Compound  Symmetry  System  Method  Remark  Result  experimental value
silver indium ditelluride chalcopyrite  -  -  PET-OMAD-S (machine-learned potential)  -  bulk modulus B 40 GPa  bulk modulus = 29.6 GPa (chalcopyrite)
gallium aluminum arsenide GaAlAs2  P-4m2  -  GGA-PBEsol  -  transverse elastic wave velocity in the polycrystal 3.033 km/s; elastic-constant Debye temperature TD 353.7 K  -
scandium yttrium nitride Sc3YN  Pm-3m  -  r²SCAN  without LO-TO splitting  highest optical phonon frequency at Γ 274 cm^-1  -
Ca-Mg-Bi compound CaMg2Bi2  P-3m1  at 1 GPa  GGA-PBEsol  -  elastic-constant Debye temperature TD 223.6 K  -
C15 NaPt2  Fd-3m  -  PET-OMAD-S (machine-learned potential)  -  Voigt–Reuss–Hill shear modulus 74.28 GPa; VRH-averaged elastic modulus E 188.9 GPa; second-order elastic constant C11 214.3 GPa; second-order elastic constant C12 99.33 GPa; second-order elastic constant C44 88.18 GPa; Poisson's ratio νH in the Hill approximation 0.271  -
α-titanium  -  at 3 GPa  GGA-PBEsol  -  near-Fermi-level density of states (DOS, window half-width ≈ 0.2 eV) 1.036 states/eV per atom; intraband plasma frequency ωp (isotropic average) 4.031 eV; Drude plasma frequency for light polarized in the basal plane 3.993 eV; ħω_p,c 4.108 eV; direction-averaged ρλ 11.12 10⁻¹⁶ Ω m²; ρ0λ within the basal plane 12.16 10⁻¹⁶ Ω m²  Ti (P63/mmc) at ambient pressure: plasma energy = 2.52 eV (Drude fit by eye to infrared optical constants)
rock salt sodium fluoride  Fm-3m  -  GW (G₀W₀@PBEsol)  -  theoretical band gap 10.65 eV  band gap = 11.6 eV (NaCl structure)
brucite (MgH2O2)  -  at 1.5 GPa  PBE+D3(BJ)  -  bulk modulus B 66 GPa  MgH2O2 (P-3m1) at ambient pressure: bulk modulus = 46 GPa (Brillouin scattering)
scandium yttrium aluminum nitride ScY2AlN4  Cmmm  -  PBE0  -  theoretical Eg (direct) 2.156 eV  -
K (elemental potassium)  Im-3m  -1.6% biaxial strain in the (110) plane  GGA-PBEsol  -  atomic volume 69.7 Å³ per atom  unstrained K (Im-3m): volume = 75.62 Å³/atom (diffraction)
hexagonal close-packed osmium  -  at 1.5 GPa  GGA-PBE  -  atomic volume 14.2 Å³ per atom  Os (P63/mmc) at ambient pressure: volume = 13.99 Å³/atom (diffraction)
Ga2YN3  I-4m2  -  GGA-PBEsol  -  second-order elastic constant C33 204.5 GPa; second-order elastic constant C44 16.57 GPa; Poisson's ratio νH in the Hill approximation 0.396; longitudinal acoustic velocity (polycrystalline average) 5.950 km/s; transverse elastic wave velocity in the polycrystal 2.474 km/s; elastic-constant Debye temperature TD 351.3 K  -
sodium lithium sulfide Na7LiS4  P-43m  -  LDA  -  atomic volume 21.2 Å³ per atom  -
wurtzite germanium carbide  P6_3mc  -1% biaxial strain in the (0001) plane  GW (G₀W₀@PBE)  -  theoretical Eg (direct) 4.151 eV  -
Nb-Ru-Ga compound NbRuGa2  I-4m2  -  GGA-PBE  doubtful: it includes the strain energy of another functional's geometry  formation enthalpy -0.18 eV atom⁻¹  -
Ge5 Si1  P3m1  +1.5% biaxial strain in the (11-20) plane  GGA-PBEsol  without LO-TO splitting  highest optical phonon frequency at Γ 380 cm^-1  -
magnesium tin germanide Mg4SnGe  P4/mmm  -  GGA-PBEsol  -  density 3.408 g/cm³; mean nearest-neighbour distance 2.811 Å; average bond length from Ge to its 8 closest atoms 2.798 Å; average bond length from Sn to its 8 closest atoms 2.877 Å  -
Ti-Re compound TiRe  Pm-3m  -  GGA-PBEsol  -  cell length a 3.082 Å; density 13.28 g/cm³; mean nearest-neighbour distance 2.669 Å  a = 3.104 Å (diffraction)
rock salt scandium monosulphide  Fm-3m  -  r²SCAN  -  resistivity ρ at 300 K 34.3 micro-ohm cm  resistivity = 20 μΩ cm (300 K)
half-Heusler titanium cobalt antimonide  -  -  LDA  -  atomic volume 16.0 Å³ per atom  -
luzonite Ga3AlAs4  P-43m  -  LDA  -  electron band mass 0.05 mₑ  -
wurtzite ZnO  P63mc  +2.25% uniaxial strain along [0001]  WC  -  theoretical band gap 0.85 eV  unstrained ZnO (adamantine, P63mc): band gap = 3.3 eV (300 K)
B2 MgLa  Pm-3m  -  LDA  -  atomic volume 28.8 Å³ per atom  volume = 31.17 Å³/atom (diffraction)
Ag-Cu-Pt compound AgCuPt  F-43m  -  revPBE  -  formation enthalpy 0.30 eV atom⁻¹  -